Task: estimate the DFT-PBEsol result for orthorhombic TaNiGe (Imm2, No. 44).
Answer: reflectivity at 589 nm 49.90 %, refractive index n (λ = 589 nm) 3.840, k at 589 nm 2.690, refractive index n (λ = 193 nm) 2.107 and k at 193 nm 2.227

Task: estimate the DFT-PBEsol result for cubic Fe₈Co₄GaGe₃ (P4̄3m, No. 215).
Answer: K0 222 GPa

Q: What does MACE-MPA-0 (machine-learned potential) give for cubic RhLi₇ (Fm3̄m, No. 225) (remark: without LO-TO splitting)?
A: The highest optical phonon frequency at Γ is 416 cm^-1.

Task: estimate the CHGNet 0.3.0 (machine-learned potential) result for orthorhombic Sr₃Fe₂CuO₈ (Pmmm, No. 47).
Answer: Voigt–Reuss–Hill shear modulus 41.36 GPa, E_VRH 109.9 GPa, isotropic Poisson ratio (VRH) 0.328, isotropic aggregate VP 5.528 km s⁻¹, isotropic aggregate VS 2.794 km s⁻¹ and elastic Debye temperature θD 400.0 K

Q: What does DFT-r2SCAN give for Mo3Au2 (I4/mmm)?
A: The K0 is 193 GPa.

Q: What does DFT-PBEsol give for tetragonal Lu₃O₄Br (P4/mmm, No. 123)?
A: The volume is 16.0 Å³/atom.

Task: estimate the optB88-vdW result for orthorhombic Hf₃NbCN₂ (Imm2, No. 44) (+0.5% strain applied along the [001] axis).
Answer: N(E) within ~0.2 eV of EF 0.444 states/eV per atom

Q: What does DFT-r2SCAN give for Y3AsO6 (R-3)?
A: The electron effective mass is 2.95 m₀.

Q: What does r2SCAN+D3(BJ) give for NiS2 (P63mc) (-3.6% uniaxial strain along [11-20], other dimensions held)?
A: The N(E) within ~0.2 eV of EF is 0.302 states/eV per atom, the strain energy is 13.45 meV atom⁻¹ and the longitudinal stress in uniaxial tension (+) or compression (−) is -7.609 GPa.

Task: estimate the DFT-PBEsol result for tetragonal ordered LaIn₀.₅Ga₀.₅ (P4/mmm, No. 123).
Answer: volume 27.5 Å³/atom

Q: What does DFT-r2SCAN give for rhombohedral Cd₃Zn₅Se₄Te₄ (R3m, No. 160) (-0.75% strain applied along the [0001] axis)?
A: The strain energy is 0.431 meV atom⁻¹ and the longitudinal stress in uniaxial tension (+) or compression (−) is -0.589 GPa.

Q: What does DFT-HSE06 give for PuIn3 (P4/mmm) (+1.6% biaxial strain in the (001) plane) (remark: not the ground state)?
A: The net magnetization is 0.00 μB/atom.

Task: estimate the MACE-MPA-0 (machine-learned potential) result for monoclinic Pt₅Ge (C2/m, No. 12).
Answer: Voigt–Reuss–Hill shear modulus 47.80 GPa, E_VRH 133.6 GPa, isotropic Poisson ratio (VRH) 0.398, isotropic aggregate VP 3.895 km s⁻¹, isotropic aggregate VS 1.606 km s⁻¹ and elastic Debye temperature θD 216.3 K

Q: What does DFT-PBEsol give for monoclinic MnOsSi₂ (P2₁, No. 4)?
A: The N(E) within ~0.2 eV of EF is 0.601 states/eV per atom, the electron spin polarization in an energy window around EF is -38.90 % and the maximum atom-resolved spin moment is 0.790 μ_B.

Q: What does DFT-HSE06 give for tetragonal Ta₂AuNiCu₂In₂ (P4̄m2, No. 115)?
A: The theoretical E_gap is 0.00 eV.

Q: What does PET-MAD-S 1.6 (machine-learned potential) give for rhombohedral Ga₃B₄N₆As (R3m, No. 160)?
A: The wavenumber of the lowest-lying optical phonon at the Brillouin zone centre (negative if imaginary) is 62.98 cm^-1.

Q: What does CHGNet 0.3.0 (machine-learned potential) give for orthorhombic SrRu₂Ga₅ (Immm, No. 71) ([010]–[100] shear strain: +1.5%) (remark: doubtful: it relaxed to a cell whose proportions differ from the given one's by over 8%)?
A: The strain energy is 0.086 meV atom⁻¹ and the shear stress is 0.120 GPa.

Q: What does r2SCAN+rVV10 give for tetragonal Au₂Ag₂Ga (P4/mbm, No. 127) (-2% strain applied along the [110] axis)?
A: The N(E) within ~0.2 eV of EF is 0.299 states/eV per atom.

Q: What does vdW-DF2 give for tetragonal BaMnNiP₂ (I4̄m2, No. 119)?
A: The volume is 19.9 Å³/atom.

Q: What does DFT-r2SCAN give for Pd2AuAgSn4 (P-3m1) (on the lattice of Pd2AuCuSn4)?
A: The average nearest-neighbor distance is 2.713 Å and the mean Ag-site bond distance (CN = 8) is 2.791 Å.

Q: What does DFT-PBEsol give for orthorhombic CdTiO₃ (Pnma, No. 62) (+1.6% strain applied along the [001] axis)?
A: The volume is 11.0 Å³/atom.
Experiment gives unstrained CdTiO3 (Pna21) a volume of 11.03 Å³/atom (diffraction).

Q: What does DFT-HSE06 give for hexagonal Ti₃Pd₂PtIn₃ (P6̄2m, No. 189) (+2.4% strain applied along the [0001] axis)?
A: The N(E) within ~0.2 eV of EF is 0.296 states/eV per atom and the maximum atom-resolved spin moment is 0.736 μ_B.

Q: What does DFT-r2SCAN give for tetragonal SrRu₂Sn₂ (I4/mmm, No. 139)?
A: The volume is 22.9 Å³/atom.

Task: estimate the r2SCAN+D3(BJ) result for triclinic C₂H₇N₃O₂ (P1̄, No. 2) (under 3 GPa).
Answer: cell length a 4.066 Å, b-axis lattice constant 6.169 Å, ρ 1.793 g cm⁻³, average nearest-neighbor distance 1.124 Å, minimum first-shell coordination distance d_min of N 1.027 Å and maximum first-shell bond length around nitrogen 1.446 Å
Experiment gives C2H7N3O2 (P-1) a = 4.345, b = 6.295, c = 8.543 Å (single crystal, 293 K, single-crystal X-ray diffraction, on the paper's own axes).

Q: What does vdW-DF3-opt2 give for simple cubic P?
A: The ΔE (vs. Pa3̄ phase) is -834.8 meV atom⁻¹.

Q: What does DFT-PBEsol give for Mn2Fe9Co (P-6m2) (-3% uniaxial strain along [0001])?
A: The theoretical E_gap is 0.00 eV.

Q: What does DFT-r2SCAN give for monoclinic Ta₈Nb₃ (C2/m, No. 12) ((001)-plane biaxial strain: -3%)?
A: The volume is 17.6 Å³/atom.

Q: What does DFT-r2SCAN give for monoclinic In₃GaP₃Sb (Cm, No. 8) (+1.5% strain applied along the [010] axis)?
A: The cell length a is 13.91 Å, the b-axis lattice constant is 4.263 Å, the c-axis lattice parameter is 7.279 Å, the ρ is 4.915 g cm⁻³, the average nearest-neighbor distance is 2.518 Å and the minimum first-shell coordination distance d_min of P is 2.385 Å.

Task: estimate the DFT-r2SCAN result for tetragonal WV₂O₆ (P4₂/mnm, No. 136) (-0.75% strain applied along the [100] axis).
Answer: N(E) within ~0.4 eV of EF 0.369 states/eV per atom, electron spin polarization in an energy window around EF 99.19 %, maximum atom-resolved spin moment 1.565 μ_B, strain energy 0.252 meV atom⁻¹ and longitudinal stress in uniaxial tension (+) or compression (−) -1.147 GPa
In the lab, unstrained WV2O6 (P42/mnm) shows an ordered moment of 0.9 μB (for V, neutron powder diffraction).

Task: estimate the DFT-r2SCAN result for tetragonal Cu₂CoAl₄ (P4/mmm, No. 123).
Answer: formation energy -0.28 eV/atom

Q: What does MVS give for monoclinic FePtNi₄ (C2/m, No. 12)?
A: The net magnetization is 1.06 μB/atom.

Q: What does HSE12s give for monoclinic LuHOSe (P2₁/m, No. 11)?
A: The theoretical Eg (direct) is 3.822 eV.